Q: What does HSE give for cubic lead(II) titanate (initialized in Pm-3m symmetry)?
A: The calculated smallest direct gap is 2.730 eV.

Q: What does GGA-PBE give for Al4PAsSb2 (space group Pm)?
A: The electron band mass is 0.33 m_e.

Q: What does GGA-PBEsol give for Ga6N5P (space group P3m1)?
A: The electronic DOS in a window of about ±0.4 eV centered on the Fermi energy is 0.047 states/eV per atom.

Task: estimate the PW91 result for Al3PAs2 (space group I-4m2).
Answer: cell volume per atom 22.6 Å³/atom

Task: estimate the PBE+D3(BJ) result for Au4Ge3 (space group R-3m).
Answer: E_f 0.10 eV/atom

Task: estimate the r²SCAN result for AlGaIn3P2As3 (space group Cm).
Answer: length of lattice vector a 21.55 angstrom, cell length b 4.127 angstrom, c 5.829 angstrom, volumetric mass density 4.845 g/cm3, average nearest-neighbor distance ⟨dNN⟩ 2.474 angstrom and β (conventional cell) 105.7 deg

As measured, unstrained MoTe2 (P63/mmc) has a volume of 24.96 Å³/atom (diffraction).
Task: estimate the rev-vdW-DF2 result for 2H-MoTe2 (space group P63/mmc) (+1% biaxial strain in the (0001) plane).
Answer: cell volume per atom 25.7 Å³/atom

Q: What does GGA-PBE give for PbZrCa2O6 (space group P4/mmm)?
A: The electron band mass is 0.33 m_e.

Task: estimate the RPBE result for calcium metal (Ca) (space group P63/mmc).
Answer: electronic DOS in a window of about ±0.2 eV centered on the Fermi energy 1.284 states/eV per atom and average Fermi velocity 2.990 10⁵ m/s

Task: estimate the GGA-PBEsol result for Zn2BNbAs4 (space group I-4).
Answer: E_f 0.10 eV/atom

Q: What does GGA-PBE give for Pr4Co5P5 (space group Cmcm)?
A: The E_f is -0.93 eV/atom.

Q: What does GGA-PBE give for Fe2LaCaO6 (space group Fm-3m)?
A: The minimum optical phonon frequency ω_min at the Γ point (imaginary modes negative) is -158.4 1/cm.